Simulation summary

Calculations on Au<sub>3</sub>BrPRb (P3m1) with DFT-PBEsol yield a ρ of 7.722 g/cm^3, a mean nearest-neighbor separation of 2.562 angstrom, a cell length a of 5.862 angstrom, a unit-cell edge length c of 5.689 angstrom and an average distance from Br to its 3 nearest neighbors of 2.695 angstrom. With DFT-PBE, we obtain for AsCrNbPW<sub>2</sub> (Pm) ((2,2) superlattice) a ρ of 11.17 g/cm^3, a mean nearest-neighbor separation of 2.545 angstrom, a cell length a of 6.445 angstrom, a b of 3.220 angstrom, a unit-cell edge length c of 8.862 angstrom and a lattice parameter β (conventional cell) of 90.24 degrees. Calculations on AsCoNiP (P3m1) ((3,3) superlattice) with DFT-PBE yield a ρ of 7.024 g/cm^3, a mean nearest-neighbor separation of 2.349 angstrom, a cell length a of 3.489 angstrom, a unit-cell edge length c of 15.04 angstrom, an average distance from As to its 6 nearest neighbors of 2.403 angstrom and an average distance from P to its 6 nearest neighbors of 2.344 angstrom. Calculations on Co<sub>3</sub>Ni<sub>3</sub>Ru<sub>2</sub> (P-4m2) with DFT-PBE yield a ρ of 9.779 g/cm^3, a mean nearest-neighbor separation of 2.542 angstrom, a cell length a of 3.633 angstrom, a unit-cell edge length c of 7.140 angstrom and an average distance from Ru to its 12 nearest neighbors of 2.554 angstrom. With DFT-r2SCAN, we obtain for wurtzite AlSb (P63mc) a ρ of 4.179 g/cm^3, a mean nearest-neighbor separation of 2.675 angstrom, a cell length a of 4.359 angstrom, a unit-cell edge length c of 7.185 angstrom and an average distance from Al to its 4 nearest neighbors of 2.678 angstrom. Measurements on AlSb (F-43m) find a density of 4218 kg/m³ (298 K). With DFT-PBEsol, we obtain for Ag (Fm-3m) a ρ of 10.78 g/cm^3, a cell length a of 4.051 angstrom and an average distance from Ag to its 12 nearest neighbors of 2.865 angstrom. As measured, Ag (Fm-3m) has a density of 10.5 g/cm³ (bulk) and a = 4.08 Å (photographic X-ray diffraction). With DFT-r2SCAN, we obtain for AuSnY (P6<sub>3</sub>mc) a ρ of 9.512 g/cm^3, a mean nearest-neighbor separation of 2.865 angstrom, a cell length a of 4.670 angstrom, a unit-cell edge length c of 7.481 angstrom and an average distance from Sn to its 10 nearest neighbors of 3.109 angstrom. In experiments on AuSnY (P63mc), a = 4.636 Å (X-ray diffraction). With DFT-PBE, we obtain for BaO<sub>6</sub>SrTi<sub>2</sub> (Fm-3m) ((1,1) superlattice) a ρ of 5.468 g/cm^3, a mean nearest-neighbor separation of 2.157 angstrom, a cell length a of 7.970 angstrom, an average distance from Ba to its 12 nearest neighbors of 2.818 angstrom and an average distance from Sr to its 12 nearest neighbors of 2.818 angstrom. Calculations on Mg<sub>3</sub>S<sub>2</sub>Se (R3) with DFT-PBEsol yield a ρ of 2.527 g/cm^3, a mean nearest-neighbor separation of 2.464 angstrom, a cell length a of 7.081 angstrom, a unit-cell edge length c of 19.61 angstrom and an average distance from Mg to its 4 nearest neighbors of 2.488 angstrom. With DFT-PBE, we obtain for LaO<sub>6</sub>Sc<sub>2</sub>Y (P-3m1) ((1,1) superlattice) a ρ of 4.738 g/cm^3, a mean nearest-neighbor separation of 2.126 angstrom, a cell length a of 3.677 angstrom, a unit-cell edge length c of 12.39 angstrom, an average distance from Y to its 6 nearest neighbors of 2.330 angstrom and an average distance from La to its 6 nearest neighbors of 2.404 angstrom. Calculations on AgBi<sub>2</sub>Cs<sub>4</sub>Li (Amm2) ((2,2) superlattice) with DFT-PBE yield a ρ of 4.765 g/cm^3, a mean nearest-neighbor separation of 3.396 angstrom, a cell length a of 14.00 angstrom, a b of 11.95 angstrom, a unit-cell edge length c of 8.866 angstrom and an average distance from Ag to its 2 nearest neighbors of 2.814 angstrom. With DFT-PBE, we obtain for HfZr (P-6m2) (3 + 3 superlattice) a ρ of 9.773 g/cm^3, a mean nearest-neighbor separation of 3.152 angstrom, a cell length a of 3.214 angstrom, a unit-cell edge length c of 15.37 angstrom, an average distance from Hf to its 12 nearest neighbors of 3.177 angstrom and an average distance from Zr to its 12 nearest neighbors of 3.200 angstrom. With DFT-PBE, we obtain for Cd<sub>2</sub>MgSeTe<sub>3</sub>Zn (Pm) ((1,1) superlattice) a ρ of 4.994 g/cm^3, a mean nearest-neighbor separation of 2.674 angstrom, a cell length a of 6.353 angstrom, a b of 4.506 angstrom, a unit-cell edge length c of 9.016 angstrom and a lattice parameter β (conventional cell) of 90.07 degrees. Calculations on PbSeSnTe (R3m) with DFT-PBE yield a ρ of 7.005 g/cm^3, a mean nearest-neighbor separation of 3.099 angstrom, a cell length a of 4.464 angstrom, a unit-cell edge length c of 21.95 angstrom and an average distance from Se to its 6 nearest neighbors of 3.091 angstrom. With DFT-PBEsol, we obtain for rock-salt CaSe (Fm-3m) a ρ of 3.897 g/cm^3, a mean nearest-neighbor separation of 2.938 angstrom, a cell length a of 5.876 angstrom and an average distance from Se to its 6 nearest neighbors of 2.938 angstrom. When it is measured, the density is 3.8 g/cm³ and a = 5.912 Å. Calculations on F<sub>2</sub>NbO<sub>4</sub>Ta (Pmma) ((2,2) superlattice) with DFT-PBEsol yield a ρ of 5.159 g/cm^3, a mean nearest-neighbor separation of 1.953 angstrom, a cell length a of 5.454 angstrom, a b of 4.068 angstrom, a unit-cell edge length c of 10.91 angstrom and an average distance from Ta to its 6 nearest neighbors of 1.966 angstrom. Calculations on GePbSiSn (Pmm2) ((1,1) superlattice) with DFT-PBEsol yield a ρ of 6.110 g/cm^3, a mean nearest-neighbor separation of 2.640 angstrom, a cell length a of 4.336 angstrom, a b of 4.344 angstrom, a unit-cell edge length c of 6.156 angstrom and an average distance from Sn to its 4 nearest neighbors of 2.635 angstrom. Calculations on Hg<sub>4</sub>SSe<sub>2</sub>Te (P3m1) ((2,2) superlattice) with DFT-PBEsol yield a ρ of 7.887 g/cm^3, a mean nearest-neighbor separation of 2.640 angstrom, a cell length a of 4.364 angstrom, a unit-cell edge length c of 28.59 angstrom, an average distance from S to its 4 nearest neighbors of 2.601 angstrom and an average distance from Te to its 4 nearest neighbors of 2.779 angstrom. Calculations on AlC<sub>2</sub>CdNi<sub>6</sub> (P4/mmm) ((1,1) superlattice) with DFT-PBEsol yield a ρ of 8.008 g/cm^3, a mean nearest-neighbor separation of 2.028 angstrom, a cell length a of 3.763 angstrom, a unit-cell edge length c of 7.549 angstrom, an average distance from Al to its 12 nearest neighbors of 2.586 angstrom and an average distance from Cd to its 12 nearest neighbors of 2.745 angstrom. Calculations on cubic Laves phase Pd<sub>2</sub>Sr with DFT-r2SCAN yield a ρ of 8.192 g/cm^3, a mean nearest-neighbor separation of 2.942 angstrom, a cell length a of 7.869 angstrom and an average distance from Pd to its 6 nearest neighbors of 2.782 angstrom. In experiments on it, the density is 8.474 g/cm³ (Cu2Mg type (C15)) and a = 7.8 Å (Cu2Mg type (C15), X-ray diffraction). With DFT-PBE, we obtain for NiCuAl (I4mm) a ρ of 6.779 g/cm^3, a mean nearest-neighbor separation of 2.484 angstrom, a cell length a of 2.948 angstrom, a unit-cell edge length c of 8.412 angstrom and an average distance from Ni to its 14 nearest neighbors of 2.674 angstrom. With DFT-PBEsol, we obtain for NbSb<sub>2</sub> (C2/m) a ρ of 8.405 g/cm^3, a mean nearest-neighbor separation of 2.840 angstrom, a cell length a of 10.23 angstrom, a b of 3.613 angstrom, a unit-cell edge length c of 8.306 angstrom and a lattice parameter β (conventional cell) of 120.0 degrees. Measurements on NbSb2 (C2/m) find a density of 8.22 g/cm³ (monoclinic) and a = 10.233, b = 3.63, c = 8.329 Å (powder X-ray diffraction, on the paper's own axes). Calculations on TiMo2RuC2 (Imm2) with DFT-r2SCAN yield a ρ of 8.325 g/cm^3, a mean nearest-neighbor separation of 2.046 angstrom, a cell length a of 4.236 angstrom, a b of 4.265 angstrom, a unit-cell edge length c of 8.058 angstrom and an average distance from C to its 6 nearest neighbors of 2.102 angstrom. Calculations on AlZnFe2Co4 (P4/mmm) (2 + 2 superlattice) with DFT-PBEsol yield a ρ of 8.233 g/cm^3, a mean nearest-neighbor separation of 2.423 angstrom, a cell length a of 3.945 angstrom, a unit-cell edge length c of 11.40 angstrom, an average distance from Al to its 8 nearest neighbors of 2.425 angstrom and an average distance from Zn to its 8 nearest neighbors of 2.442 angstrom.